| formula | symmetry | case | experiment | functional | result |
|---|---|---|---|---|---|
| scheelite-type BaMoO4 | I41/a | +0.8% uniaxial strain along [100] | BaMoO4 (I41/a): optical gap = 4.43 eV (at an unstated temperature, by optical absorption, on a single crystal) | GGA-PBEsol | calculated smallest direct gap 4.032 eV |
| YAlF6 | Fm-3m | -3% biaxial strain in the (001) plane | - | HISS | calculated smallest direct gap 10.82 eV; energy relative to the unstrained cell 26.79 meV/atom; mean in-plane stress, positive in tension -9.852 GPa |
| AlSb | F-43m | -0.75% biaxial strain in the (110) plane | unstrained AlSb (zincblende, F-43m): smallest direct gap = 2.39 eV (at zone centre, extrapolated to 0 K) | HSE | calculated smallest direct gap 2.285 eV |
| Ag2ZnSnS4 | I-4 | - | - | DFT-LDA | calculated smallest direct gap 0.323 eV |
| delafossite ScCuO2 | R-3m, rhombohedral | uniaxial strain ε = -3.6% along [0001] | unstrained ScCuO2 (3-layer polytype, R-3m): optical gap = 3.88 eV (powder, UV-vis absorption spectra) | HSE | calculated smallest direct gap 3.659 eV |
| SrZrO3 | Pnma | +6.75% shear strain between [010] and [100] | - | HISS | calculated smallest direct gap 5.973 eV |
| BeZn3Se4 | P-4m2, tetragonal | - | - | r²SCAN | calculated smallest direct gap 2.353 eV |
| 1T-HfS2 | - | - | - | HSE06+D3(BJ) | calculated smallest direct gap 2.775 eV |
| BeCd2ZnS4 | R3m, rhombohedral | uniaxial strain ε = -2.4% along [11-20] | - | LAK | calculated smallest direct gap 2.297 eV |
| TiSi2C3 | P3m1, trigonal | pressurized to 15 GPa | - | WC | calculated smallest direct gap 1.197 eV |
| In3Ga5As8 | R3m, rhombohedral | - | - | PBE0-1/3+SOC | calculated smallest direct gap 1.544 eV |
| LiSr2CuO4 | P4/mmm, tetragonal | - | - | HSE03+SOC | calculated smallest direct gap 2.274 eV; hole mass (harmonic mean over directions) 1.012 m_e; shear modulus (Hill average) 53.53 GPa; Young's modulus (Hill average) 136.3 GPa; elastic constant C11 255.2 GPa; elastic constant C12 30.10 GPa |